{"compound": "TiNi₅Cu₂", "space_group": "I4/mmm", "method": "WC", "remark": "doubtful: the average over energy may be far from the value at the Fermi level itself, and can even change the other way", "electronic density of states near the Fermi level (within about 0.2 eV) [states/eV per atom]": 0.697}
{"compound": "Zr4N", "space_group": "Cmce", "method": "DFT (r2SCAN)", "volume [Å^3/atom]": 19.5}
{"compound": "AgAu5P", "space_group": "P4/mmm", "method": "DFT (r2SCAN)", "volume [Å^3/atom]": 17.9}
{"compound": "BaPtO₃", "space_group": "P6₃22", "method": "hybrid DFT (HSE06)", "ΔH_f [eV per atom]": -1.56}
{"compound": "stishovite (SiO2)", "space_group": "P42/mnm", "experiment": "density = 4.287 g/cm³ (stishovite, calculated from cell), a = 4.18, c = 2.67 Å (stishovite, 298 K)", "method": "hybrid DFT (HSE06)", "crystallographic density D_x [g/cm3]": 4.293, "average nearest-neighbour interatomic distance [Å]": 1.757, "a-axis length [Å]": 4.177, "lattice constant c [Å]": 2.664, "shortest interatomic distance involving Si [Å]": 1.757}
{"compound": "ordered InAs₀.₅Sb₀.₅", "space_group": "P4/nmm", "system": "Pmmn before relaxation", "method": "DFT (r2SCAN)", "remark": "doubtful", "electronic density of states near the Fermi level (within about 0.2 eV) [states/eV per atom]": 0.312}
{"compound": "Hf₂VCr₂N₅", "space_group": "R3m", "method": "DFT (r2SCAN)", "remark": "doubtful: it includes the strain energy of another functional's geometry", "ΔH_f [eV per atom]": -1.33}
{"compound": "Ta₃Nb₃W₄Mo₄", "space_group": "Amm2", "system": "ordering with Amm2 symmetry, 50% of pairs unlike", "method": "hybrid DFT (HSE06)", "electronic density of states near the Fermi level (within about 0.4 eV) [states/eV per atom]": 0.529}
{"compound": "Si₆H₂₂N₂O₆P₂", "space_group": "P2₁/c", "method": "rVV10", "remark": "without LO-TO splitting", "ω_max(Γ) [cm^-1]": 3592}
{"compound": "Mg3La3Pt2Li", "space_group": "P-62m", "method": "SCAN", "remark": "doubtful: it includes the strain energy of another functional's geometry", "ΔH_f [eV per atom]": -0.73}
{"compound": "Rb2AgLaCl6", "space_group": "Fm-3m", "system": "on the lattice of Cs2AgLaCl6", "method": "DFT (PBEsol)", "lowest optical phonon frequency at Γ (imaginary shown as negative) [cm^-1]": -52.49, "average high-frequency dielectric constant": 3.102, "polarization-averaged long-wavelength refractive index": 1.761, "birefringence Δn (n_e − n_o)": 0.000}
{"compound": "Cu₂MgCl₄", "space_group": "Aem2", "method": "DFT (PBEsol)", "volume [Å^3/atom]": 21.6}
{"compound": "C₂Br₃N", "space_group": "Cmc2₁", "system": "under 3 GPa pressure", "method": "DFT (LDA)", "conduction-band effective mass [m_0]": 1.20}
{"compound": "Sc₄SiGeS₂", "space_group": "P2/m", "method": "hybrid DFT (HSE06)", "calculated bandgap energy [eV]": 0.00}
{"compound": "Cr₃WB₄", "space_group": "Pc", "system": "(001) biaxial strain, ε = +2.4%", "method": "vdW-DF", "calculated bandgap energy [eV]": 0.00}
{"compound": "Li₃AgCl₄", "space_group": "R3m", "method": "DFT (PBEsol)", "crystallographic density D_x [g/cm3]": 2.626, "average nearest-neighbour interatomic distance [Å]": 2.368, "a-axis length [Å]": 3.905, "lattice constant c [Å]": 38.86, "average distance from the Ag site to its 4 nearest neighbors [Å]": 2.531}
{"compound": "Pt₅Ag₃", "space_group": "Amm2", "method": "r²SCAN+D3(BJ)-ATM", "remark": "doubtful: it includes the strain energy of another functional's geometry", "ΔH_f [eV per atom]": -0.04}
{"compound": "SiC₂N₄", "space_group": "Pn3̄m", "system": "+3% (001) biaxial strain, out-of-plane dimension fixed", "method": "DFT (r2SCAN)", "total energy per atom referenced to zero strain [meV per atom]": 24.11, "⟨σ_∥⟩ (tension positive) [GPa]": 6.122}
{"compound": "AgIn3P2Se2", "space_group": "P-4m2", "method": "LAK", "remark": "doubtful: it includes the strain energy of another functional's geometry", "ΔH_f [eV per atom]": -0.53}
{"compound": "Pb₂SnTi₃O₉", "space_group": "P4/mmm", "system": "under 2 GPa pressure", "method": "DFT (PBEsol)", "remark": "doubtful", "conduction-band effective mass [m_0]": 0.61}
{"compound": "MgFeO2", "space_group": "Pmmm", "method": "DFT (r2SCAN)", "electronic density of states near the Fermi level (within about 0.4 eV) [states/eV per atom]": 0.423, "maximum atom-resolved spin moment [Bohr magnetons]": 3.514}
{"compound": "cristobalite-type GeO₂", "space_group": "P4₁2₁2", "system": "ε_[100] = -2%, uniaxial", "experiment": "unstrained GeO2 (P42/mnm): volume = 9.22 Å³/atom (diffraction)", "method": "hybrid DFT (HSE06)", "volume [Å^3/atom]": 15.4}
{"compound": "rock-salt ZrC", "space_group": "Fm-3m", "method": "DFT (r2SCAN)", "electronic density of states near the Fermi level (within about 0.2 eV) [states/eV per atom]": 0.133}
{"compound": "C₆H₁₆B₂Cl₄N₂", "space_group": "P1̄", "system": "(001) biaxial strain, ε = +4.5%", "method": "rVV10", "remark": "doubtful", "hole effective mass m_h* harmonically averaged over directions [m_0]": 4.601}
{"compound": "CrAsS₄", "space_group": "C2/m", "system": "relaxed from C2/m polymorph 1", "method": "r²SCAN+rVV10", "net magnetic moment μ [μ_B/atom]": 0.50}
{"compound": "La2FeCoO6", "space_group": "R-3", "system": "-2.25% uniaxial strain along [0001]", "method": "PET-OMat-S+D3(BJ) (machine-learned potential)", "total energy per atom referenced to zero strain [meV per atom]": 4.413, "applied uniaxial stress (σ > 0 for tension) [GPa]": -5.523}
{"compound": "Sr₆SnO₈", "space_group": "Fm3̄m", "method": "N12", "conduction-band effective mass [m_0]": 0.41}
{"compound": "SrHgAs", "space_group": "P-6m2", "method": "DFT (LDA)", "volume [Å^3/atom]": 25.6}
{"compound": "Pb₆Si₃C", "space_group": "I4̄m2", "method": "DFT (r2SCAN)", "crystallographic density D_x [g/cm3]": 7.871, "average nearest-neighbour interatomic distance [Å]": 2.572, "a-axis length [Å]": 3.610, "lattice constant c [Å]": 43.36, "average distance from the Pb site to its 4 nearest neighbors [Å]": 3.116}
{"compound": "Ni₃In₂Bi", "space_group": "P6/mmm", "system": "(0001) biaxial strain, ε = +2.25%", "method": "OFR2", "volume [Å^3/atom]": 17.9}
{"compound": "Ga4NP2As", "space_group": "P3m1", "method": "DFT (r2SCAN)", "electronic density of states near the Fermi level (within about 0.2 eV) [states/eV per atom]": 0.046}
{"compound": "C₇H₈O", "space_group": "P2₁", "method": "optB86b-vdW", "calculated bandgap energy [eV]": 3.84}